formula & space group & system & method & remark & result & experiment \\
\hline
AlScZr$_{2}$ & P4mm, #99 & - & LAK & doubtful: it includes the strain energy of another functional's geometry & enthalpy of formation -0.2 eV per atom & - \\
Ba2CdSb2 & Cmc21 & - & SCAN & doubtful: it includes the strain energy of another functional's geometry & enthalpy of formation -1.0 eV per atom & - \\
WPt$_{5}$ & P2/m, #10 & - & EAM (force field) & - & volume per atom 16 Å3/atom & - \\
ordered Mg$_{0.5}$Cd$_{0.25}$Zn$_{0.25}$S & I-42m, #121 & - & r2SCAN+D3(BJ) & - & enthalpy of formation -1.3 eV per atom & - \\
Co$_{2}$CuAl & Fmmm, #69 & - & WC & - & net spin moment 0.5 μB/atom & - \\
Zn2SnO4 & I-42d & - & HSE06 hybrid DFT & - & theoretical bandgap energy 2.7 eV & - \\
BeGaAlSe$_{4}$ & I-4, #82 & - & B3LYP+SOC & without LO-TO splitting & highest Γ-point phonon frequency 460 1/cm & - \\
Sc3O4Br & P4/mmm & - & MACE-MPA-0 (machine-learned potential) & doubtful: the cell is unstable against strain in DFT & C$_{11}$ 217.0 GPa; C$_{12}$ 78.59 GPa; C$_{13}$ -0.85 GPa; C$_{33}$ 86.34 GPa; C$_{44}$ -18.77 GPa & - \\
ordered Si$_{0.75}$Ge$_{0.25}$SSe & P1, #1 & - & HSE06 hybrid DFT & - & theoretical bandgap energy 3.1 eV & - \\
3R-AgInO$_{2}$ & - & -1% uniaxial strain along [11-20] & r2SCANh & - & theoretical E$_{g}$ (direct) 2.376 eV & unstrained AgInO2 (3-layer polytype, R-3m): smallest direct gap = 3.0 eV (powder, diffuse reflectance) \\
CaGeP$_{2}$ & I-42d, #122 & - & evGW0@r2SCAN & - & theoretical bandgap energy 1.8 eV & - \\
Sr$_{2}$SnO$_{4}$ & Cmce, #64 & - & MACE-MPA-0+D3(BJ) (machine-learned potential) & without LO-TO splitting & highest Γ-point phonon frequency 736 1/cm & - \\
ordered SnSi$_{1.5}$Ge$_{0.5}$C$_{2}$ & P3m1, #156 & - & GGA-PBEsol & - & Θ$_{D}$ (elastic) 531.3 K & - \\
CaVZnF$_{6}$ & P312, #149 & +1.2% biaxial strain in the (0001) plane & r2SCAN meta-GGA & - & volume per atom 13 Å3/atom & - \\
ordered Ga$_{0.2}$Al$_{0.8}$P$_{0.8}$Sb$_{0.2}$ & R3m, #160 & - & PET-OMat-S (machine-learned potential) & - & G$_{VRH}$ 40.05 GPa; VRH-averaged elastic modulus E 101.0 GPa; C$_{11}$ 125.2 GPa; C$_{12}$ 44.01 GPa; C$_{13}$ 36.83 GPa; C$_{33}$ 149.6 GPa & - \\
CdGeP$_{2}$ chalcopyrite & - & +1% biaxial strain in the (001) plane, other dimensions held & GGA-PBEsol & - & theoretical E$_{g}$ (direct) 0.677 eV & unstrained CdGeP2 (chalcopyrite, I-42d): band gap = 1.72 eV \\